Calculated properties

| Formula | Space group | Case | Functional | Remark | Theoretical smallest direct gap [eV] | experimental value |
|---|---|---|---|---|---|---|
| BaHgF4 | R-3m | - | GW (G₀W₀@PBE) | - | 4.645 | - |
| AgLiNb2O6 | #146 | - | HSE06@PBE | - | 4.378 | - |
| ordered ZnSe0.5Te0.5 | #115 | +2% strain along the [110] axis, no transverse cell relaxation | rSCAN | - | 1.257 | unstrained ZnSe0.5Te0.5 (alloy, F-43m): band gap 2.12 eV |
| Sc5C3N | #186 | at 6 GPa | HSEsol | - | 0.225 | - |
| HgMg3S3Te | #8 | - | HSEsol | - | 1.772 | - |
| Zr2HfO6 | #164 | at 10 GPa | HSE06 | - | 5.427 | - |
| In2AlSb3 | I-4m2 | - | PBE | - | 0.239 | - |
| βII-trilithium vanadate | - | biaxial ε_∥ = -0.75%, (001) plane | r2SCANh | - | 5.406 | unstrained Li3VO4 (Pmn21): optical gap 3.87 eV (single crystal, UV-visible transmission edge) |
| HgInGaSe4 | #39 | at 2 GPa | PBEsol | - | 0.282 | - |
| rhombohedral antimony(III) iodide | - | - | HSE06@PBE | - | 2.587 | band gap 2.2 eV |
| zinc-blende CdTe | F-43m | - | GW (G₀W₀@PBE) | - | 1.345 | band gap 1.5 eV (bulk) |
| InGaTe2 | P-6m2 | - | rSCAN | - | 0.673 | - |
| CdN2 | #139 | - | r2SCAN | - | 3.554 | - |
| ordered Ga0.5Al0.5N | #123 | under uniaxial strain of -2% in the [001] direction | HSE06@PBE | - | 3.035 | - |
| Zn5S4Te | R3m | - | PBEsol | doubtful: the gap is so narrow that the bands may be crossed or inverted | 0.119 | - |
| ordered Cs0.5Rb0.5H | #166 | - | PBEsol | - | 2.282 | - |
| SnPSe3 | #14 | - | PBE | - | 1.442 | band gap 1.73 eV (single crystal) |
| GeSi5N8 | Pm | - | PBE+D3(BJ) | - | 4.239 | - |
| Sn2Ge2Se2TeS | #6 | - | HSE06@PBE | - | 1.024 | - |
| 2H-SiC | P63mc | - | GFN1-xTB (tight binding) | - | 4.221 | SiC (3C, F-43m): smallest direct gap 6.0 eV (298 K) |
| PbSrHfSnO6 | Pmmm | at 9 GPa | SCAN | - | 3.963 | - |
| ordered Sc0.5Al0.5N | #156 | - | HSE06 | - | 4.525 | - |
| lanthanum yttriate | #156 | at 5 GPa | PBE0@PBE | - | 6.962 | - |
| BiSbTe3 | - | sheet | GLLB-SC | - | 1.665 | - |